{"formula": "ordered Ti2Ga0.5Al0.5N", "sg": "No. 187", "xc": "r²SCAN", "volume [Å³/atom]": 13}
{"formula": "ordered HfSe0.5Te1.5", "sg": "No. 6", "xc": "rVV10", "volume [Å³/atom]": 30}
{"formula": "ordered Mg0.4Cd0.6S", "sg": "No. 44", "xc": "PBEsol", "volume [Å³/atom]": 24}
{"formula": "Co2NiTe6", "sg": "No. 162", "xc": "rVV10", "volume [Å³/atom]": 24}
{"formula": "Ca2Mg10Al3Ga", "sg": "C2", "xc": "r²SCAN", "remark": "doubtful: it relaxed to a cell whose proportions differ from the given one's by over 8%", "volume [Å³/atom]": 24}
{"formula": "Gd2S3-type Sc2O3", "sg": "Pnma", "xc": "MACE-MPA-0 (machine-learned potential)", "volume [Å³/atom]": 11, "experiment": "Sc2O3 (Ia-3): volume = 11.80 Å³/atom (diffraction)"}
{"formula": "Cs2CuAuCl2Br4", "sg": "No. 139", "xc": "HSE06", "volume [Å³/atom]": 34}
{"formula": "L12 CrPt3", "xc": "MACE-MPA-0 (machine-learned potential)", "volume [Å³/atom]": 15, "experiment": "volume = 14.52 Å³/atom (diffraction)"}
{"formula": "ZrSiGe", "sg": "Pm", "xc": "HSE06", "volume [Å³/atom]": 17}
{"formula": "Y3Ag2Al", "sg": "No. 123", "xc": "r²SCAN", "volume [Å³/atom]": 24}
{"formula": "BaCu2Te2", "sg": "Pnma", "xc": "HSE06", "volume [Å³/atom]": 26}
{"formula": "Li2YLuPt2Ge2", "sg": "No. 115", "xc": "PBEsol", "volume [Å³/atom]": 16}
{"formula": "CuAl2Ru2", "sg": "P4/m", "xc": "MS-PBEl", "volume [Å³/atom]": 13}
{"formula": "Ti2InS", "sg": "R3m", "xc": "PBEsol", "volume [Å³/atom]": 17}
{"formula": "MgHgGa2Al2S6Se2", "sg": "P1", "xc": "PBEsol", "volume [Å³/atom]": 23}
{"formula": "Mg2ScPd2", "sg": "P-3m1", "xc": "PBEsol", "volume [Å³/atom]": 19}